{"compound": "Si5C4Ge", "space_group": "R3m", "system": "at 8 GPa", "method": "DFT-PBEsol", "ΔV/V0 [%]": -4.565}
{"compound": "Ba2FeMoO6", "space_group": "P4/mmm", "method": "DFT-PBEsol", "density of states within about 0.2 eV of the Fermi energy [states/eV per atom]": 0.275, "spin polarisation near the Fermi level [%]": -32.31, "maximum local spin moment [μB]": 3.350, "measured": "Ba2FeMoO6 (Fm-3m): ordered moment 4.1 μB (for Fe, give or take 0.1, at 10 K, by neutron diffraction, on a powder)"}
{"compound": "TiSi3O8", "space_group": "R3m", "system": "-4.5% uniaxial strain along [1-100], other dimensions held", "method": "DFT-PBEsol", "remark": "doubtful", "me* [mₑ]": 3.04}
{"compound": "cubic strontium titanate", "system": "+1% biaxial strain in the (001) plane", "method": "rigid-ion Morse (force field)", "strain energy [meV per atom]": 1.870, "average in-plane stress (tensile positive) [GPa]": 2.443}
{"compound": "KLi4NbO5", "space_group": "P-1, triclinic", "method": "DFT-PBEsol", "longest Li–X distance (X = first-shell neighbor) [angstrom]": 2.157}
{"compound": "Hf2ZrSe4Te2", "space_group": "C2/m", "system": "+1.2% biaxial strain in the (100) plane", "method": "PBE+D3(BJ)", "volume per atom [Å3/atom]": 26.5}
{"compound": "MoW3", "space_group": "Fm-3m, cubic", "system": "-2% biaxial strain in the (001) plane", "method": "optB88-vdW", "remark": "doubtful: the k-mesh, or the interpolation on it, may be too coarse", "density of states within about 0.2 eV of the Fermi energy [states/eV per atom]": 0.515, "average Fermi velocity [10⁵ m/s]": 5.316}
{"compound": "In5Cl9", "space_group": "R-3c, rhombohedral", "system": "at 6 GPa", "method": "DFT-PBEsol", "lattice constant a [angstrom]": 11.62, "c [angstrom]": 15.97, "crystallographic density Dx [g/cm3]": 4.762, "average distance from each atom to its closest neighbor [angstrom]": 2.588}
{"compound": "Na2YAgBr6", "space_group": "Fm-3m, cubic", "method": "MACE-MPA-0 (machine-learned potential)", "volume per atom [Å3/atom]": 35.7}
{"compound": "Na2AgSn", "space_group": "P6_3/mmc, hexagonal", "system": "+1.5% uniaxial strain along [0001]", "method": "PBE+D3(BJ)", "remark": "doubtful: the cell isn't fully relaxed", "density of states within about 0.2 eV of the Fermi energy [states/eV per atom]": 0.535, "strain energy [meV per atom]": 1.028, "uniaxial normal stress (compression negative) [GPa]": 0.456}
{"compound": "PVO4", "space_group": "Cmmm", "system": "+2.4% biaxial strain in the (001) plane", "method": "rVV10", "net magnetic moment μ [μB/atom]": 0.00}
{"compound": "zinc-blende indium nitride", "method": "PBE0", "theoretical energy band gap [eV]": 1.04, "measured": "band gap 0.61 eV (zincblende, direct)"}
{"compound": "GaAl", "space_group": "Aem2, orthorhombic", "method": "DFT-PBE", "B0 [GPa]": 58}
{"compound": "NbW3Se8", "space_group": "Pmm2", "system": "-3% biaxial strain in the (010) plane", "method": "DFT (r2SCAN)", "remark": "doubtful", "density of states within about 0.4 eV of the Fermi energy [states/eV per atom]": 0.279}
{"compound": "Ni3CdGe4S8", "space_group": "Pm", "method": "PW91", "density of states within about 0.4 eV of the Fermi energy [states/eV per atom]": 0.535, "spin polarisation near the Fermi level [%]": -10.88, "maximum local spin moment [μB]": 0.487}
{"compound": "inverse Heusler Ti2CoSi", "system": "+2% biaxial strain in the (001) plane, other dimensions held", "method": "DFT (r2SCAN)", "theoretical energy band gap [eV]": 0.35}